Computed values

Crystal & Symmetry & Case & measured & Theory & Remark & Result \\
\hline
ordered Hg0.5Zn0.5Se & Pmn21 & - & - & r²SCAN & doubtful & directionally averaged hole effective mass (harmonic mean) 0.119 mₑ \\
Co2Ge2Y & I4/mmm & +3% biaxial strain in the (001) plane & - & LDA & - & V/N 15.4 Å³ per atom \\
FeRhZr2 & Cmmm & - & - & OFR2 & - & net magnetic moment μ 0.19 μB/atom \\
AgAs2Ga3Se2 & P-4m2 & +2.4% biaxial strain in the (110) plane, other dimensions held & - & HSE06 & without LO-TO splitting & highest Γ-point phonon frequency 270 cm^-1 \\
Cu2SiSe3 & Imm2 & - & - & MS1 & doubtful: it includes the strain energy of another functional's geometry & E_form -0.23 eV per atom \\
ScZrSi2Sb2 & P4mm & - & - & GGA-PBEsol & - & E_form -0.62 eV per atom \\
Co2Nb & Immm & - & Co2Nb (Fd-3m): volume = 12.95 Å³/atom (diffraction) & optB88-vdW & - & V/N 13.0 Å³ per atom \\
Ti3HfC2N2 & Cmmm & on the lattice of Ti3NbC2N2 & - & r²SCAN & - & mean NN distance 2.142 Å; mean bond length between the Hf site and its 6 nearest neighbours 2.201 Å \\